Computed values

1. WRu2Co (P4/mmm): DFT-PBEsol ΘD (elastic) 493.6 K
2. rhombohedral indium bismuthide (InBi) (R-3m): MACE-MPA-0 (machine-learned potential) ΘD (elastic) 83.69 K; vs expt.: InBi (P4/nmm): Debye temperature 120 K (single crystal, calorimetric, adiabatic heat-pulse calorimetry)